Computed values

Crystal, Symmetry, Case, Functional, Remark, Result, measured
Rh, -, -, DFT (PBE), -, bulk modulus 259 GPa, bulk modulus 270.4 GPa (300 K)
B1 CdS, -, -, DFT (PBE), -, E − E_ZB 139.7 meV per atom, -
SnSiO4, No. 65, "(010) in-plane biaxial strain of +2.4%, no out-of-plane cell relaxation", DFT (PBEsol), -, nearest-neighbor distance averaged over all atoms 1.883 Å; minimum distance from O to its nearest neighbors 1.816 Å; distance from O to its farthest first-shell neighbor 2.279 Å, -
SnGeSi2O8, No. 5, (100) plane strained biaxially by -2.4%, rigid-ion Morse (force field), -, cell volume per atom 18.4 Å³ per atom, -
Zr2S3Se, P3m1, -, PBE+D3(BJ), -, crystal density 4.340 g/cc; nearest-neighbor distance averaged over all atoms 2.578 Å; unit-cell parameter a 3.668 Å; c-axis lattice parameter 11.74 Å; mean bond length between the Zr site and its 6 nearest neighbours 2.590 Å, -
TaLiO3, No. 63, -, DFT-LDA, -, ΔE_f -2.82 eV per atom, "TaLiO3 (hexagonal, R3c): formation enthalpy -1419.2 kJ/mol (298 K)"
SnNiSrH, No. 129, (100) plane strained biaxially by +1.2%, DFT-LDA, -, c-axis lattice parameter 8.005 Å; crystal density 6.001 g/cc; nearest-neighbor distance averaged over all atoms 2.461 Å; minimum distance from Ni to its nearest neighbors 2.470 Å; distance from Ni to its farthest first-shell neighbor 2.479 Å; lattice strain Δd/d_0 of the (100) planes -0.660 %, -
Fe3Co5, Pmm2, -, EAM (force field), -, min. optical phonon freq. at Γ (imag. as negative) 101.9 cm^-1, -
In4P2AsSb, No. 8, -, DFT (PBEsol), -, unit-cell parameter a 14.27 Å; unit-cell edge length b 4.303 Å; c-axis lattice parameter 7.463 Å; crystal density 5.285 g/cc; nearest-neighbor distance averaged over all atoms 2.589 Å; lattice parameter β (conventional cell) 100.1 degrees, -
AlP, R-3m, at 12 GPa, HSE06@PBE, -, calculated smallest valence-to-conduction band gap at the same k-point 1.178 eV, AlP (F-43m) at ambient pressure: smallest direct gap 3.62 eV (experimental value from Madelung's handbook)
MnPBr, No. 29, in the ferromagnetic phase, DFT (PBE), -, unit-cell parameter a 5.845 Å; unit-cell edge length b 6.074 Å; c-axis lattice parameter 5.781 Å; crystal density 5.366 g/cc; nearest-neighbor distance averaged over all atoms 2.360 Å, -
Na5ClBr4, I4/mmm, -, PBEsol+D3, -, effective mass of electrons 0.32 mₑ, -
TaNiCa3O7, No. 107, -, PBE+U, -, maximum site-projected spin moment 1.420 μB, -
TiO2 (anatase), -, -, rev-vdW-DF2, without LO-TO splitting, maximum zone-center phonon frequency (no LO-TO splitting) 618 cm^-1, "highest zone-centre phonon 639 cm⁻¹ (anatase, powder, Raman)"
Lu2InN3, Immm, -, DFT (PBE), doubtful, harmonic mean of the directional hole effective masses 0.587 mₑ, -
NbTa5N6, No. 8, (010) plane strained biaxially by +0.5%, r2SCAN meta-GGA, -, calculated bandgap 0.00 eV, -